DFT results

We ran PBEsol on orthorhombic Cd2MgSTe2 in Imm2 and found that its computed smallest direct gap is 1.045 eV.

When the (11-20) face of rhombohedral HgO3Pb in R-3 (8.7 Å film) is calculated with LDA (remark: doubtful: the gap is so narrow that the bands may be crossed or inverted), the computed smallest direct gap is 0.250 eV.

We ran HSE06+D3(BJ) on a sheet of Ti2Pt3Se10 in C2/m (2 layers) and found that its computed smallest direct gap is 0.717 eV.

We ran HSE06 on the (100) face of orthorhombic CuKO2 in Cmcm (4.5 Å film) and found that its computed smallest direct gap is 3.502 eV.

We ran HISS on monoclinic Mo2S10W3 in Cm and found that its computed smallest direct gap is 2.254 eV.

We ran HSE06 on tetragonal Na2O4PTl in I-42m and found that its computed smallest direct gap is 4.745 eV.

We ran HISS on the (110) face of monoclinic GaI5Na4 in C2/m (8.6 Å film) and found that its computed smallest direct gap is 4.094 eV.

When hexagonal Al2O3 in P63/mmc is calculated with EV93, the computed smallest direct gap is 4.987 eV. In experiments on Al2O3 (α (sapphire), R-3c), the band gap is 8.8 eV.

We ran LDA on the (11-20) face of trigonal Hg2S3TeZn2 in P3m1 (4.0 Å film) and found that its computed smallest direct gap is 2.087 eV.

We ran HSE06 on the (010) face of orthorhombic F3Tl in Pnma (10.6 Å film) and found that its computed smallest direct gap is 3.526 eV.

We ran HSE06 on the (110) face of cubic AgCl6Rb2Rh in Fm-3m (14.0 Å film) and found that its computed smallest direct gap is 1.800 eV.

When AgCd2AlSe4 in I-42m is calculated with PBEsol, the computed smallest direct gap is 0.713 eV.

When the (010) face of monoclinic HgSSe3Zn3 in Cm (10.0 Å film) is calculated with HSE06, the computed smallest direct gap is 2.268 eV.

We ran HSE12s on monoclinic NbO4Sc in C2/m and found that its computed smallest direct gap is 5.713 eV. Experimentally, NbO4Sc (P2/c) has an optical gap of 4.8 eV (from a fit with excitons, not a Tauc plot, at room temperature, by diffuse reflectance, on a powder).

When monoclinic Al2AsInP2 in Cm is calculated with HSEsol, the computed smallest direct gap is 2.294 eV.

We ran r2SCAN on RbTlO in C2/m and found that its computed smallest direct gap is 2.010 eV.

When the (010) face of orthorhombic As2Sr3 in Immm (11.9 Å film) is calculated with PBEsol, the computed smallest direct gap is 0.225 eV.

We ran HSEsol on rhombohedral H2S2SeTh2 in R-3m and found that its computed smallest direct gap is 3.526 eV.

We ran HSE06 on a (11-20) slab of AlHSiSr (about 8 Å thick, with F for the outermost H) and found that its computed smallest direct gap is 1.531 eV.

When the (010) surface of SrCa2Te3 in Immm (9.6 Å film) is calculated with SCAN+rVV10, the computed smallest direct gap is 2.205 eV.

When orthorhombic AlInS2 in Ima2 is calculated with HISS, the computed smallest direct gap is 2.357 eV and the hole mass (harmonic mean over directions) is 0.583 m_e.

When trigonal BiKS2 in P-3m1 is calculated with PBEsol+D3(BJ), the computed smallest direct gap is 1.685 eV. Experimentally, BiKS2 (alloy, Fm-3m) has a band gap of 1.23 eV (diffuse reflectance).

When the (10-11) face of hexagonal As2O6Sr in P63/mcm (7.9 Å film) is calculated with HSE06, the computed smallest direct gap is 5.011 eV.

When the (100) face of tetragonal double perovskite O6Sr2WZn (8.3 Å film) is calculated with PBEsol, the computed smallest direct gap is 2.309 eV.